| Crystal | Space group | System | Functional | Remark | Result | experiment |
|---|---|---|---|---|---|---|
| SrYF5 | P-1, #2 | - | HLE17 | doubtful | conduction-band effective mass 2.54 mₑ | - |
| SrIrZn2 | R3m, #160 | - | HSE06 | - | elastic constant C13 22.44 GPa; elastic constant C33 87.99 GPa; elastic constant C44 12.85 GPa; Poisson's ratio from the Hill-averaged bulk and shear moduli 0.337; longitudinal acoustic velocity (polycrystalline average) 3.530 km/s; S-wave velocity of the polycrystalline material 1.749 km/s | - |
| NaBaAgSnTe2S2 | C2 | - | rev-vdW-DF2 | - | formation enthalpy -0.86 eV per atom | - |
| Mn3PtP | P-4m2, #115 | - | PBEsol+DMFT | - | largest persistent d-electron local moment in the paramagnet 3.323 Bohr magnetons; largest instantaneous d-electron local moment 3.535 Bohr magnetons | - |
| Rh2InSn3 | Fmm2, #42 | - | BEEF-vdW | - | formation enthalpy -0.36 eV per atom | - |
| TiNbAgAl5 | P4/mmm, #123 | in the unit cell of TiNbCuAl5 | LDA | - | density of states N(E) averaged over approximately E_F ± 0.2 eV 0.763 states/eV per atom | - |
| Sc2Au2CdCu | I4/mmm, #139 | - | PBEsol | - | lowest zone-center optical phonon frequency (negative if imaginary) 35.10 cm^-1 | - |
| Ca2BiBr | R-3m, #166 | - | optB88-vdW | - | Debye temperature derived from elastic moduli 184.9 K | - |
| NiGaSb | R-3m | - | SCAN | - | density of states N(E) averaged over approximately E_F ± 0.2 eV 0.400 states/eV per atom | - |
| theta-aluminum(III) oxide | - | (001) plane strained biaxially by +2% | r2SCAN | - | mean atomic volume 9.7 Å³ per atom | unstrained Al2O3 (C2/m): volume = 9.37 Å³/atom (diffraction) |
| NaGeH | P2_1/m, #11 | in the unit cell of NaSnH | PBEsol | without LO-TO splitting | highest phonon wavenumber at q = 0 (without LO–TO splitting) 1581 cm^-1 | - |
| TiMoS4 | R3m, #160 | uniaxial strain ε = -2.4% along [1-100] | rev-vdW-DF2 | - | density of states N(E) averaged over approximately E_F ± 0.2 eV 0.258 states/eV per atom | - |